[DFT (PBE)] B2 CoAl (Pm-3m), (110) surface, 6.0 Å film: density of states within about 0.2 eV of the Fermi level = 0.849 states/eV per atom
[DFT (PBEsol)] NaInTe2 (I4/mcm): elastic constant C11 = 26.93 GPa, elastic constant C12 = 26.91 GPa, elastic constant C13 = 10.36 GPa, elastic constant C33 = 66.63 GPa, elastic constant C44 = 9.17 GPa
[PBE+D3(BJ)] PtPI (P3m1), free-standing 2D crystal, 1 layer thick (remark: doubtful): ionization energy = 4.44 eV
[HSE06 hybrid DFT] Sc3YAl2N6 (C2): theoretical band gap = 2.05 eV
[DFT (PBEsol)] CdZnGeO4 (Pmma): volume = 11.8 Å³/atom
[DFT (PBEsol)] CsW3O9 (P6/mmm), neutral O-site vacancy (VO) (4-fold site), supercell of 26 atoms: mean outward shift of the defect site's first shell of neighbours = 0.458 Å, largest shift of a host atom = 0.822 Å
[DFT-LDA] SiO2 (P1), P substituting for O (site 1 of 8), 1 in 16: net spin moment of the cell = 1 μB, largest spin moment on one atom = 0.900 μB
[DFT (PBE)] Ti4C3 (R-3m), Zn-on-Ti substitution (ZnTi) (site 2 of 2), sublattice concentration 1/16: density of states within about 0.4 eV of the Fermi level = 0.541 states/eV per atom
[DFT (PBE)] SrNbRu2Si2 (P4mm), W-on-Nb substitution (WNb), sublattice concentration 1/4: lattice constant a = 4.081 Å, lattice constant c = 7.127 Å, mean distance from the doped site to its 9 nearest neighbours = 2.785 Å, change in volume per atom = -1.428 %
[DFT (PBEsol)] RhCo (11-20) surface (R-3m), slab thickness = 6.5 Å: density of states within about 0.2 eV of the Fermi level = 1.493 states/eV per atom, spin polarisation near the Fermi level = -20.62 %, largest spin moment on one atom = 1.942 μB
[PBE0@PBE] 3R-indium monoselenide, free-standing 2D crystal, 1 layer thick: theoretical band gap = 3.02 eV; vs experiment: InSe (layered, R3m): optical gap 1.73 eV (few layers, 3 layers, 8 K, photoluminescence)
[DFT (PBE)] CdS, (11-20) film, about 8 Å thick, with Se for the outermost S: theoretical band gap = 1.94 eV
[DFT-LDA] PdTaNbS6 (Cm), free-standing 2D crystal, 1 layer thick (remark: doubtful: it includes the strain energy of another functional's geometry): energy of formation = -0.96 eV/atom
[DFT (PBEsol)] fluorite-type Al2Cu (110) surface, slab thickness = 8.1 Å: surface energy = 1.47 J/m2
[DFT (PBEsol)] TaWSe4 (Pmmn), sheet, 1 layer: work function = 5.30 eV
[SevenNet-l3i5 (machine-learned potential)] c-boron nitride, As-on-N substitution (AsN), sublattice concentration 1/27: substitution energy = 8.87 eV
[HSE06@PBE] GaAl3As4 (010) surface (Cm), slab thickness = 4.0 Å: electron affinity = 3.41 eV
[SevenNet-l3i5+D3(BJ) (machine-learned potential)] YInGa2N4 (I-4), Hf-on-Y substitution (HfY), sublattice concentration 1/4: substitution energy = -0.22 eV
[LDA (VWN)] 1T-tantalum diselenide, Al-on-Ta substitution (AlTa), doped with 25% aluminum and biaxially strained by -3% in the (0001) plane: density of states within about 0.4 eV of the Fermi level = 0.310 states/eV per atom
[DFT (PBEsol)] Ge3Si3N8 (P-6), neutral N-site vacancy (VN) (next to 3 Ge), supercell of 28 atoms: mean outward shift of the defect site's first shell of neighbours = -0.115 Å, largest shift of a host atom = 0.115 Å
[DFT-LDA] titanium sesquioxide (Ti2O3) (R-3c), (0001) surface plane, slab thickness = 11.5 Å: density of states within about 0.2 eV of the Fermi level = 0.846 states/eV per atom
[DFT (PBE)] SnGeW2O10 (Pm) (remark: doubtful): hole mass (harmonic mean over directions) = 4.517 m_e
[DFT (PBE)] SiGe (P3m1), neutral Si-site vacancy (VSi) (site 1 of 4), supercell of 32 atoms: mean outward shift of the defect site's first shell of neighbours = -0.132 Å, largest shift of a host atom = 0.365 Å
[SevenNet-0 (machine-learned potential)] SiSbAsO7 (P63): elastic Debye temperature = 372.3 K
[PBE0] HfGeSi2O8 (P21): theoretical band gap = 7.22 eV
[DFT (PBE)] ScZnSi (P-6m2), neutral H interstitial (H_{i}), supercell of 36 atoms: density of states within about 0.4 eV of the Fermi level = 0.419 states/eV per atom
[PET-OMAD-S (machine-learned potential)] SnSi4Ge2C3 (Imm2): energy of formation = 0.30 eV/atom
[HSE06 hybrid DFT] zinc-blende AlAs (F-43m), (110) surface, 14.1 Å film: theoretical band gap = 1.48 eV; vs experiment: bulk AlAs (F-43m): band gap 2.16 eV
[PBE+D3(BJ)] Mg2ZnO3 (100) surface (C2/m), slab thickness = 19.2 Å: electron affinity = 2.87 eV
[LAK] Mg3P2 (P-3m1), (11-20) surface, 12.4 Å film: theoretical band gap = 1.65 eV; vs experiment: bulk Mg3P2 (Ia-3): band gap 1.6 eV (approximate value)
[optB88-vdW] cubic calcium titanium oxide (Pm-3m): theoretical band gap = 1.89 eV; vs experiment: CaTiO3 (orthorhombic perovskite, Pnma): band gap 3.62 eV (powder, 300 K, UV-vis diffuse reflectance)
[HSE06 hybrid DFT] CdHg2S3 (P3m1), Cu-on-Cd substitution (CuCd), sublattice concentration 1/4 (remark: doubtful): net spin moment of the cell = 0.000 μB, largest spin moment on one atom = 0.000 μB